La4AsP3 (space group No. 221) by PBEsol → bulk modulus 76 GPa
TiMo3 (space group Cmmm) by PBEsol → bulk modulus 230 GPa
Ti2VCN2 (space group No. 139) by r2SCAN → bulk modulus 297 GPa
GeO2 (space group I41/amd) by PBEsol → bulk modulus 182 GPa; vs experiment: GeO2 (tetragonal, P42/mnm): bulk modulus 259 GPa
CaAl2Si2-type BaCd2As2 (space group P-3m1) by PET-OMAD-S (machine-learned potential) → bulk modulus 47 GPa
lithium gallium antimonide LiGaSb (space group No. 194) by PBEsol → bulk modulus 47 GPa
Sn3SiC4 (space group No. 215) by PET-OMAD-S (machine-learned potential) → bulk modulus 148 GPa
ZnSiN2 (zinc silicon nitride) (space group No. 160), -1.5% biaxial strain in the (0001) plane by PBEsol → bulk modulus 203 GPa
TiCuAl intermetallic (space group No. 216) by LDA → bulk modulus 127 GPa
Al4AsP3 (space group No. 215) by LDA → bulk modulus 86 GPa
Si3NbN4 (space group No. 221) by PBEsol → bulk modulus 206 GPa
rock-salt SrS (space group Fm-3m) by r2SCAN → bulk modulus 52 GPa; vs experiment: bulk modulus 58 GPa (powder)
lutetium scandium indium nitride LuScInN3 (space group No. 107) by PBEsol → bulk modulus 188 GPa
B3 beryllium selenide by LDA → bulk modulus 84 GPa; vs experiment: bulk modulus 92.2 GPa
TiNb2CN2 (space group P-6m2) by SevenNet-l3i5 (machine-learned potential) → bulk modulus 239 GPa
Ir (iridium) by PBEsol → bulk modulus 389 GPa; vs experiment: bulk modulus 357 GPa
hexagonal tantalum diboride by PBEsol → bulk modulus 320 GPa; vs experiment: bulk modulus 336.3 GPa (AlB2-type hexagonal, powder, equation of state from high-pressure X-ray diffraction)
magnesium zinc oxide MgZn2O3 (space group No. 156) by PBEsol → bulk modulus 137 GPa
NaI (sodium iodide) (space group No. 225) by PBEsol → bulk modulus 18 GPa; vs experiment: bulk modulus 15.1 GPa (piston volume)
Pt2TeS (space group No. 69) by PBEsol → bulk modulus 101 GPa
β-brass (CuZn) (space group Pm-3m) by LDA → bulk modulus 152 GPa; vs experiment: bulk modulus 116.2 GPa (from measured elastic constants)
InN (indium nitride), at 3 GPa by PBEsol → bulk modulus 149 GPa; vs experiment: InN (wurtzite, P63mc) at ambient pressure: bulk modulus 139 GPa (X-ray)
rock-salt calcium selenide (space group No. 225), +2% uniaxial strain along [001] by PBEsol → bulk modulus 49 GPa; vs experiment: unstrained CaSe (NaCl type, Fm-3m): bulk modulus 49 GPa (mean cation polyhedral modulus, equals crystal's by symmetry)
cesium rubidium iodide Cs2RbI3 (space group No. 164) by PBEsol → bulk modulus 13 GPa
RhAl3 intermetallic (space group No. 221) by PET-OMAD-S (machine-learned potential) → bulk modulus 136 GPa
K (potassium) (space group No. 229) by LDA → bulk modulus 5 GPa; vs experiment: bulk modulus 3.2 GPa (bcc, 298 K)
CaCu5-type YCu5 by PET-OMAD-S (machine-learned potential) → bulk modulus 113 GPa
zirconium tantalum carbide ZrTa2C3 (space group No. 71) by PBEsol → bulk modulus 308 GPa
inverse perovskite La3InN by PBEsol → bulk modulus 72 GPa
α-MgH2 (space group P42/mnm) by LDA → bulk modulus 55 GPa; vs experiment: bulk modulus 43 GPa (give or take 2, at room temperature)
AlN (aluminum nitride), -0.75% uniaxial strain along [11-20] by PBEsol → bulk modulus 205 GPa; vs experiment: unstrained AlN (wurtzite, P63mc): bulk modulus 207.9 GPa
4H-gold (space group No. 194) by EAM (force field) → bulk modulus 166 GPa; vs experiment: Au (phase not stated): bulk modulus 167 GPa (300 K, isothermal, from equation-of-state fit)